First-principles data

- tetragonal Cd$_3$HgTl$_4$Cl$_4$ in I$\bar{4}$2m, -1.2% biaxial strain in the (001) plane: DFT (r2SCAN) (remark: without LO-TO splitting) highest zone-center phonon frequency 114 cm-1
- tetragonal LuScTi$_4$Co$_6$ in I4/mmm: PET-OMat-S (machine-learned potential) (remark: without LO-TO splitting) highest zone-center phonon frequency 288 cm-1
- CuAl2-type diiron boride, at 16 GPa: hybrid DFT (HSE06) (remark: without LO-TO splitting) highest zone-center phonon frequency 619 cm-1
- K3O4Cl in I4/mmm: HSEsol (remark: without LO-TO splitting) highest zone-center phonon frequency 1302 cm-1
- trigonal Ir$_2$Si$_3$ in P$\bar{3}$m1: hybrid DFT (HSE06) (remark: without LO-TO splitting) highest zone-center phonon frequency 363 cm-1
- monoclinic Nb$_5$VMo$_2$ in C2: hybrid DFT (HSE06) (remark: without LO-TO splitting) highest zone-center phonon frequency 250 cm-1
- hcp elemental silver in P6$_3$/mmc: hybrid DFT (HSE06) (remark: without LO-TO splitting) highest zone-center phonon frequency 162 cm-1
- hexagonal KZnP in P6$_3$/mmc: MACE-MPA-0 (machine-learned potential) (remark: without LO-TO splitting) highest zone-center phonon frequency 280 cm-1
- cubic Eu$_2$FeH$_6$ in Fm$\bar{3}$m, +1% biaxial strain in the (001) plane: PBEsol+U (remark: without LO-TO splitting) highest zone-center phonon frequency 1657 cm-1
- Ca2BiBr in R-3m, -1% uniaxial strain along [0001]: DFT (PBEsol) (remark: without LO-TO splitting) highest zone-center phonon frequency 195 cm-1
- orthorhombic Ta$_4$ZrNbW$_2$Co$_4$ in Amm2, +1.5% biaxial strain in the (001) plane: DFT (PBEsol) (remark: without LO-TO splitting) highest zone-center phonon frequency 319 cm-1
- monoclinic CdPb$_3$Sn$_2$S$_6$ in Pm, at 3 GPa: DFT (PBEsol) (remark: without LO-TO splitting) highest zone-center phonon frequency 257 cm-1
- rhombohedral indium sesquioxide (In$_2$O$_3$) in R$\bar{3}$: DFT (PBEsol) (remark: without LO-TO splitting) highest zone-center phonon frequency 588 cm-1; vs observed: In2O3 (cubic bixbyite, Ia-3): highest zone-centre phonon = 628 cm⁻¹ (powder, 300 K, Raman scattering)
- cubic nickel disilicide (NiSi$_2$) in Fm$\bar{3}$m: optB88-vdW (remark: without LO-TO splitting) highest zone-center phonon frequency 300 cm-1
- rhombohedral Cu$_2$Ge$_2$STe$_3$ in R3m: DFT (PBEsol) (remark: without LO-TO splitting) highest zone-center phonon frequency 205 cm-1
- rhombohedral Y$_6$WO$_{12}$ in R$\bar{3}$, -1.2% uniaxial strain along [0001]: PET-MAD-S 1.6 (machine-learned potential) (remark: without LO-TO splitting) highest zone-center phonon frequency 793 cm-1
- monoclinic V$_3$Zn$_6$Al$_2$Ga in C2/m: DFT (r2SCAN) (remark: without LO-TO splitting) highest zone-center phonon frequency 355 cm-1
- Cu2CdSiS2Te2 in C2, +2% uniaxial strain along [001], other dimensions held: PET-OMat-S (machine-learned potential) (remark: without LO-TO splitting) highest zone-center phonon frequency 428 cm-1
- ZnTiN2 in I-42d: DFT (r2SCAN) (remark: without LO-TO splitting) highest zone-center phonon frequency 771 cm-1
- rhombohedral NaScBi$_2$O$_6$ in R3: DFT (r2SCAN) (remark: without LO-TO splitting) highest zone-center phonon frequency 565 cm-1
- orthorhombic VBiTe in Pmn2$_1$: DFT (r2SCAN) (remark: not the ground state; without LO-TO splitting) highest zone-center phonon frequency 234 cm-1
- CaBiSbF8 in Cm: rVV10 (remark: without LO-TO splitting) highest zone-center phonon frequency 552 cm-1
- tetragonal AgCuIn$_2$Te$_4$ in I$\bar{4}$, at 4 GPa: PET-MAD-S 1.6 (machine-learned potential) (remark: without LO-TO splitting) highest zone-center phonon frequency 197 cm-1
- hexagonal CrCo$_2$ in P6$_3$/mmc: vdW-DF2 (remark: without LO-TO splitting) highest zone-center phonon frequency 315 cm-1
- rhombohedral TlScF$_6$ in R$\bar{3}$, at 15 GPa: DFT (PBEsol) (remark: without LO-TO splitting) highest zone-center phonon frequency 605 cm-1
- tetragonal NiRh$_4$Al$_5$ in P4/m: MACE-MPA-0 (machine-learned potential) (remark: without LO-TO splitting) highest zone-center phonon frequency 346 cm-1
- MoRuRhPt in Pmmm: DFT (PBEsol) (remark: without LO-TO splitting) highest zone-center phonon frequency 206 cm-1
- FrKI2 in R-3m, +3% biaxial strain in the (0001) plane, other dimensions held: DFT (PBEsol) (remark: without LO-TO splitting) highest zone-center phonon frequency 91 cm-1
- RbIF in I4/mmm: DFT (r2SCAN) (remark: without LO-TO splitting) highest zone-center phonon frequency 262 cm-1
- rhombohedral diphosphorus trioxide (P$_2$O$_3$) in R3m: rev-vdW-DF2 (remark: without LO-TO splitting) highest zone-center phonon frequency 924 cm-1
- rhombohedral VTa$_2$N$_3$ in R32: HSE12 (remark: without LO-TO splitting) highest zone-center phonon frequency 662 cm-1
- Zn3Ru in P63/mmc: DFT (PBEsol) (remark: without LO-TO splitting) highest zone-center phonon frequency 249 cm-1